With r²SCAN+rVV10, we obtain for Ba$_2$HfS$_4$ (I4/mmm) a volume per atom of 27 Å3/atom.
Calculations on Y2Pt3Cu (R-3m) with DFT (r2SCAN) yield a volume per atom of 18 Å3/atom.
Calculations on ScInO (R-3m) with vdW-DF3-opt2 yield a volume per atom of 18 Å3/atom.
Calculations on ScNiB$_2$ (Pnma) with DFT (r2SCAN) yield a volume per atom of 10 Å3/atom.
With r²SCAN+rVV10, we obtain for sodium zinc fluoride (NaZnF$_3$) (Pnma) a volume per atom of 11 Å3/atom. In experiments on it, the volume is 11.72 Å³/atom (293 K, diffraction).
Calculations on Mg3Al2Ge3 (Pnma) with DFT (r2SCAN) yield a volume per atom of 19 Å3/atom.
Calculations on NbSeOF$_7$ (Pnma) with r²SCAN+rVV10 yield a volume per atom of 15 Å3/atom.
Calculations on In$_4$Se$_3$S (P6$_3$mc) with r²SCAN+rVV10 yield a volume per atom of 29 Å3/atom.
With DFT (r2SCAN), we obtain for Heusler Co2MnSb (Fm-3m) a volume per atom of 13 Å3/atom.
Calculations on HgIn$_4$As$_4$Se (R3m) with r²SCANh yield a volume per atom of 28 Å3/atom.
Calculations on kawazulite (Bi$_2$Te$_2$Se) with r²SCAN+D4 yield a volume per atom of 33 Å3/atom.
With DFT (r2SCAN), we obtain for AgGe15Te8Se8 (P1) a volume per atom of 26 Å3/atom.
Calculations on CaLa2Bi2 (P4/mbm) with r²SCAN+rVV10 yield a volume per atom of 34 Å3/atom.
Calculations on Bi$_4$V$_2$O$_{11}$ (P2$_1$/c) with DFT (r2SCAN) yield a volume per atom of 14 Å3/atom.
With DFT (r2SCAN), we obtain for Ga$_2$MoO$_6$ (P4$_2$/mnm) a volume per atom of 10 Å3/atom.
Calculations on BiCuS$_2$ (Pnma) with r²SCAN+rVV10 yield a volume per atom of 22 Å3/atom. Measurements on it find a volume of 21.81 Å³/atom (diffraction).
Calculations on pyrochlore Lu2Zr2O7 (Fd-3m) with hybrid DFT (HSE06) yield a volume per atom of 13 Å3/atom.
Calculations on ZnAlSbTe (P3m1) with HSE06+D3 yield a volume per atom of 28 Å3/atom.
Calculations on BiMgO$_3$ (R3) with r²SCAN+rVV10 yield a volume per atom of 12 Å3/atom.
Calculations on Pd8Ge2As (R-3c) with DFT (r2SCAN) yield a volume per atom of 15 Å3/atom.
With r²SCAN+rVV10, we obtain for LaNi2In2 (C2/m) a volume per atom of 20 Å3/atom.
With DFT (r2SCAN), we obtain for Pd$_5$Zn$_2$As (Pbam) a volume per atom of 15 Å3/atom.
With hybrid DFT (HSE06), we obtain for Zn$_2$TaN$_3$ (Cmc2$_1$) (spin-restricted) a volume per atom of 13 Å3/atom.
Calculations on hexagonal BaTcO$_3$ with r²SCAN+rVV10 yield a volume per atom of 13 Å3/atom.
With DFT (r2SCAN), we obtain for Mo$_3$Si$_4$ (I4/mmm) a volume per atom of 14 Å3/atom.
With r²SCAN+rVV10, we obtain for YMoC$_2$ (Pnma) a volume per atom of 13 Å3/atom.
Calculations on Ca4Bi2O9 (P-3c1) with r²SCAN+rVV10 yield a volume per atom of 14 Å3/atom.
With DFT (r2SCAN), we obtain for CdGa$_2$SiN$_4$ (I$\bar{4}$2m) a volume per atom of 12 Å3/atom.
With B3LYP, we obtain for Mg$_7$CdZn$_{16}$As$_{16}$ (C2/m) a volume per atom of 20 Å3/atom.
Calculations on sodium stannate trihydrate (Na$_2$Sn(OH)$_6$) (R$\bar{3}$) with r²SCAN+rVV10 yield a volume per atom of 9 Å3/atom.
With r²SCAN+rVV10, we obtain for Sc$_2$TiO$_5$ (Cmc2$_1$) a volume per atom of 12 Å3/atom.
Calculations on MgZn7Ni8O16 (R-3m) with r²SCAN+U yield a volume per atom of 9 Å3/atom.